According to PBEsol+D3, tin monoxide (SnO) (space group Pmn2₁) (-1.5% (100) biaxial strain, out-of-plane dimension fixed) has a calculated band gap of 1.07 eV. Measurements on unstrained SnO (P4/nmm) find a band gap of 0.7 eV. According to PBEsol+SOC, triuranium silicide (U₃Si) (space group I4/mmm) (relaxed from Fmmm) has a calculated band gap of 0.00 eV. Experimentally, U3Si (phase not stated) has a band gap of 0 eV (metallic, no gap). According to HSE03, ZrNi₄Sb (space group F-43m) (-1.2% (001) biaxial strain) has a net magnetization of 0.20 μ_B/atom. According to GGA-PBEsol, CoNi₂Ga₃ (space group P4/mmm) has a minimum optical phonon frequency ω_min at the Γ point (imaginary modes negative) of 108.3 cm-1. At the GGA-PBEsol level, Nb12MoW3 (space group I4/mmm) (+0.5% biaxial strain in the (001) plane) shows an atomic volume of 17.0 Å³ per atom. According to r²SCAN, Cu₂SiSe₄ (space group I-42m) (+1.6% (110) biaxial strain) has a lattice strain Δd/d0 of the (110) planes of -1.713 %. According to OFR2, SrNiIrSn₂ (space group P4/nmm) has an average DOS within approximately ±0.2 eV of the Fermi level of 0.612 states/eV per atom. At the GGA-PBEsol level, CdZnTe2 (space group Amm2) shows an average DOS within approximately ±0.2 eV of the Fermi level of 0.282 states/eV per atom and an average Fermi velocity of 6.014 10⁵ m/s. At the GGA-PBEsol level, Ta4AuHgC2 (space group P-6m2) shows an average DOS within approximately ±0.2 eV of the Fermi level of 0.386 states/eV per atom. At the MACE-MPA-0 (machine-learned potential) level, Mn₂IrO₄ (space group Imma) (46% unlike-species pairs, Imma ordering) (remark: not the ground state) shows an atomic volume of 11.8 Å³ per atom. According to rev-vdW-DF2, HfPt2Se3Te3 (space group P31m) has a ΔEf of -0.51 eV per atom. According to GGA-PBEsol, Sn₂Cu₅S₇ (space group C2) (-1.2% (100) biaxial strain) has an average DOS within approximately ±0.4 eV of the Fermi level of 0.345 states/eV per atom, an E_strained − E_unstrained of 1.752 meV/atom and a half-trace of the in-plane stress tensor (compression negative) of -1.138 GPa. At the rev-vdW-DF2 level, tungsten oxydichloride (WOCl₂) (space group C2/m) shows an atomic volume of 19.1 Å³ per atom. At the TASK level, CuLuTe₂ (space group R-3m) shows an electron effective mass of 0.30 m_0. At the GGA-PBEsol level, CaIrGeSn (space group Cmc2₁) (pressure: 2 GPa) shows an average DOS within approximately ±0.2 eV of the Fermi level of 0.369 states/eV per atom. At the optB86b-vdW level, CaLaY2Te4 (space group Imma) (Imma order with 62% unlike pairs) shows an average DOS within approximately ±0.4 eV of the Fermi level of 0.572 states/eV per atom. According to HLE17, LaZn3Al (space group I4mm) has an average DOS within approximately ±0.2 eV of the Fermi level of 0.650 states/eV per atom. According to HSE06, Sr3Rh7Cu2 (space group R-3m) (at 2.5 GPa) has a calculated band gap of 0.00 eV. At the LDA level, ordered Mg₀.₂₅Zn₀.₇₅Se (space group P-43m) shows a minimum optical phonon frequency ω_min at the Γ point (imaginary modes negative) of 63.63 cm-1. According to ωB97X, Cu2ZnGeS3Te (space group P1) (at 6 GPa) has a calculated minimum direct band gap of 5.723 eV. At the LAK level, In₄GaAlN₆ (space group P3) shows a mh* (harmonic average over directions) of 0.350 m_0. According to SevenNet-l3i5+D3(BJ) (machine-learned potential), BaAl₂TiO₆ (space group R-3) has an isotropic shear modulus μ (Hill approximation) of 53.30 GPa, a VRH Young's modulus of 138.4 GPa, a C11 of 274.6 GPa, a C12 of 90.70 GPa, a C13 of 35.59 GPa and a C33 of 188.5 GPa. At the HSE06 level, HgZn5S5Se (space group P3m1) (-2.4% uniaxial strain along [0001], other dimensions held) shows a calculated band gap of 2.21 eV. According to MACE-MPA-0 (machine-learned potential), lanthanum disilicate (La₂Si₂O₇) (space group Fd-3m) has an isotropic shear modulus μ (Hill approximation) of 98.21 GPa, a VRH Young's modulus of 252.5 GPa, a C11 of 320.2 GPa, a C12 of 134.0 GPa, a C44 of 101.8 GPa and a Poisson's ratio (Voigt–Reuss–Hill average) of 0.285. At the PBEsol+D3 level, face-centered tetragonal indium (+3% strain applied along the [001] axis) (remark: doubtful: the k-mesh, or the interpolation on it, may be too coarse) shows an E_strained − E_unstrained of 2.988 meV/atom and a uniaxial stress (tension positive) of 1.245 GPa. At the MGGAC level, Mn2PdAu3 (space group Cmmm) shows a net magnetization of 0.00 μ_B/atom. According to GGA-PBEsol, NbMn₈Ni₃ (space group P3m1) has a D_calc of 8.716 g/cm³, an average nearest-neighbor distance of 2.343 Å, an a of 4.578 Å, a cell parameter along the c axis of 7.437 Å and an average distance from the Ni site to its 16 nearest neighbors of 2.697 Å. According to r2SCAN+D3(BJ), C10Br8N2 (space group P21/c) (at 3 GPa) has an electron effective mass of 1.66 m_0. At the GGA-PBEsol level, ZrPd (space group P4/nmm) (remark: doubtful: differences from other cells or methods may come from unequal k-meshes, smearings or other settings) shows an isotropic shear modulus μ (Hill approximation) of 49.90 GPa, a VRH Young's modulus of 133.6 GPa, a C11 of 169.7 GPa, a C12 of 132.6 GPa, a C13 of 106.5 GPa and a C33 of 213.7 GPa. According to N12, Ba2AuP (space group R3m) has an electron effective mass of 0.43 m_0. According to rVV10, CdBiI (space group P21/m) has an electron effective mass of 0.18 m_0. At the r²SCAN level, ZrRuSi (space group Pnma) (+1.2% strain applied along the [001] axis) shows an atomic volume of 16.2 Å³ per atom. Measurements on unstrained ZrRuSi (P-62m) find a volume of 15.78 Å³/atom (diffraction).